DFT results

According to r2SCAN, the (112) facet of In₂CdSiN₄ (I4̄2m) (remark: may be polar) has a surface energy of 2.09 J/m².
According to r²SCAN+U, SrNiF6 (R-3m) has a density of 4.48 g/cm³ and an energy above competing phases of -94 meV/atom.
According to r²SCAN+rVV10, the (041) surface of Ca5Ga2As6 (Pbam) has a surface energy of 0.87 J/m².
At the r2SCAN level, the (011̄2) facet of 3R-CuLaO₂ shows an ionization potential of 4.11 eV.
According to the study of a defect (r²SCAN, against HSE06's band edges), Coᵢ in zinc-blende ZnSe (F4̄3m) has a defect's formation energy in mid-gap, under the growth that favours it of 1.79 eV and an interstitial's formation energy in mid-gap, from its element of 1.79 eV.
According to r2SCAN, Hᵢ in Mn₂BaP₂ (I4/mmm) (remark: may include the filling of a band) has a binding energy of one added H atom of -0.97 eV.
According to r2SCAN, Y16InRu15O48 (P-1) has a shear modulus of 76 GPa and a Young's modulus of 202 GPa.
According to r2SCAN, mullite-type Mn₂YO₅ has a density of 5.33 g/cm³, an energy above competing phases of -58 meV/atom and a cohesive energy of 5.83 eV/atom.
According to r²SCAN+rVV10, V(Ag)× in AgYTe₂ (R3̄m) (Ag-rich) has a defect formation energy of 0.11 eV.
According to evGW0, TaInMg₂O₆ (R3) has a calculated band gap of 5.87 eV.
At the the study of a defect (r²SCAN, against HSE06's band edges) level, Sᵢ in TaSnO₃ (C2) shows a defect's formation energy in mid-gap, under the growth that favours it of 0.07 eV and an interstitial's formation energy in mid-gap, from its element of -0.91 eV.
At the r2SCAN level, the (010) surface of CaY2Ge4O12 (Cmme) (remark: may be polar) shows a surface energy of 1.45 J/m².
At the the study of a defect in DD-RSH-CAM (with r²SCAN+rVV10's lattice and size correction) level, Seᵢ in Zn₃HgTe₄ (Pmn2₁) shows a defect's donor level by DD-RSH-CAM, below the conduction-band bottom of 1.87 eV, a defect's acceptor level by DD-RSH-CAM, above the valence-band top of 1.90 eV and a defect's deepest level by DD-RSH-CAM, from the nearer band edge of 0.22 eV.
According to r²SCAN+rVV10, hcp technetium (P6₃/mmc) has a bulk modulus of 326 GPa. In the lab, Tc (P63/mmc) shows a bulk modulus of 281 GPa (hcp, polycrystal, 298 K).
According to r2SCAN, the (011) facet of monazite-type calcium sulphate has an ionization potential of 7.54 eV.
At the r²SCAN+rVV10 level, In₂SbTe (I4₁/amd) shows a volume of 28.5 Å³ per atom.
At the r2SCAN level, PbSrO₂ (P2₁/m) shows a net moment of 0.00 μB per atom.
According to r²SCAN+rVV10, AlGa₂AsTe₃ (Cc) has a calculated band gap of 0.97 eV.
At the r²SCAN+rVV10 level, AuCu3-type UGe₃ shows a volume of 18.7 Å³ per atom. As measured, it has a volume of 18.60 Å³/atom (diffraction).
At the r2SCAN level, IrFe₃Ti₂ (P6₃/mmc) shows a density of 9.08 g/cm³, an energy above competing phases of 94 meV/atom, a cohesive energy of 5.43 eV/atom and a states at Fermi level of 0.91 per eV per atom.
At the r2SCAN level, lithium scandate (I4₁/amd) shows a density of 3.44 g/cm³, an energy above competing phases of -67 meV/atom and a cohesive energy of 6.07 eV/atom.
According to r²SCAN+rVV10, Sr3Pd3Sn (Cmcm) has an energy of formation of -0.68 eV per atom.
According to r2SCAN, Pd₂YGe (Pnma) has an energy of formation of -0.94 eV per atom.
At the HSE06 level, GaScN₂ (Pmc2₁) shows a calculated least direct gap of 3.73 eV.